First-principles data

MS2 gives trigonal GeSc₄Te₇ (P-3m1, No. 164) (remark: doubtful: it includes the strain energy of another functional's geometry) an enthalpy of formation of -1.04 eV/atom. WC gives tetragonal ScAg₂ (I4/mmm, No. 139) an electronic density of states near the Fermi level (within about 0.2 eV) of 0.391 states/eV per atom and a Fermi velocity averaged over the Fermi surface of 5.213 10⁵ m/s. DFT-PBE gives monoclinic GaAl₂As₂P (Cm, No. 8) (uniaxial strain ε = +2.4% along [100]) a longest As bond length in the first coordination shell of 2.522 angstrom and an average lateral strain of -0.461 %. r2SCAN+D3(BJ)-ATM gives alpha-tin monoxide (P4/nmm, No. 129) (initial space group P4/nmm) a volume per atom of 17.4 Å³/atom. In the lab, SnO (P4/nmm) shows a volume of 18.13 Å³/atom (296 K, diffraction). DFT-PBE predicts that hexagonal CuPb₄P₃ (P-6m2, No. 187) (P = 1 GPa) has a volume per atom of 27.1 Å³/atom. DFT-HSE06 predicts that rhombohedral Pb₄SSeTe₂ (R3m, No. 160) ((0001)-plane biaxial strain: +2%) (remark: doubtful: the step to a band edge, which was taken from another method's bands, may not hold here) has a theoretical bandgap of 0.68 eV. r2SCAN+D3(BJ) predicts that tetragonal K₂SrH₂Br₂ (P4/mmm, No. 123) (P = 4 GPa) has a volume per atom of 25.9 Å³/atom. DFT-PBEsol gives hexagonal GaVC₂ (P6₃mc, No. 186) a theoretical direct gap Eg,dir of 0.960 eV. DFT-r2SCAN gives CrVO4-type PVO4 (Cmcm) (-1.5% biaxial strain in the (001) plane) a volume per atom of 10.6 Å³/atom. Measurements on unstrained PVO4 (Cmcm) find a volume of 10.65 Å³/atom (diffraction). rev-vdW-DF2 gives monoclinic TlGaCl₂Br₂ (C2/m, No. 12) a volume per atom of 27.1 Å³/atom. WC predicts that In3GaN4 (Cm) (+2.4% biaxial strain in the (001) plane, other dimensions held) has a theoretical bandgap of 0.00 eV. PET-OMat-S (machine-learned potential) predicts that orthorhombic CoCuBC (Amm2, No. 38) has a volume per atom of 8.3 Å³/atom. DFT-PBEsol predicts that monoclinic Co₇Cu (C2/m, No. 12) (uniaxial strain ε = +1% along [001]) has a volume per atom of 10.6 Å³/atom. PET-OMAD-S (machine-learned potential) predicts that monoclinic Cd₄S₃Se (C2/m, No. 12) has a volume per atom of 20.4 Å³/atom. DFT-PBEsol gives tetragonal CdMg₄O₅ (I-4m2, No. 119) (-2.4% equibiaxial strain in (001), other strain components zero) an effective mass of electrons of 0.36 mₑ. DFT-PBE predicts that rhombohedral bismuth ferrite (R3c, No. 161) ((0001)-plane biaxial strain: -0.5%) has a cell parameter a of 5.590 angstrom, a c-axis lattice parameter of 14.06 angstrom, a density of 8.187 g/cm3, an average nearest-neighbor distance of 2.024 angstrom, a shortest Fe–X distance (X in the first shell) of 1.951 angstrom and a longest Fe bond length in the first coordination shell of 2.160 angstrom. In experiments on unstrained BiFeO3 (rhombohedral R3c), the density is 8.33 g/cm³ (powder, X-ray density, XRD Rietveld). In experiments on unstrained BiFeO3 (R3c), a = 5.575, c = 13.865 Å (polycrystal, 300 K, time-of-flight neutron diffraction).